First-principles data

Crystal	Space group	Functional	Remark	Highest phonon wavenumber at q = 0 (without LO–TO splitting) [cm-1]	experimental value
MgZnSe₂	No. 156	PET-OMAD-S (machine-learned potential)	without LO-TO splitting	288	-
CsKSe	F-43m	DFT-PBEsol	without LO-TO splitting	101	-
YSc₂N₃	No. 164	DFT-PBE	without LO-TO splitting	602	-
SnSi₂Ge₃	No. 44	PET-OMat-S+D3(BJ) (machine-learned potential)	without LO-TO splitting	398	-
Tl₂PbSnTe₄	No. 12	PET-OMAD-S (machine-learned potential)	without LO-TO splitting	115	-
KAgBr₂	No. 164	PW91	without LO-TO splitting	141	-
BiSbSeTe₂	No. 160	PBE+D3(BJ)	without LO-TO splitting	170	-
VW2Ge2Si4	Fmmm	DFT-PBE	without LO-TO splitting	401	-
SnPtS₄	No. 10	PBE+D3(BJ)	without LO-TO splitting	332	-
Ga₅PAs₄	No. 160	PET-OMat-S (machine-learned potential)	without LO-TO splitting	343	-
YTaO4	P21	MACE-MPA-0+D3(BJ) (machine-learned potential)	without LO-TO splitting	777	YTaO4 (C2/c): highest zone-centre phonon 825 cm⁻¹ (powder, Raman at room temperature)
SnZnSe₂	No. 160	PET-OMat-S+D3(BJ) (machine-learned potential)	without LO-TO splitting	238	-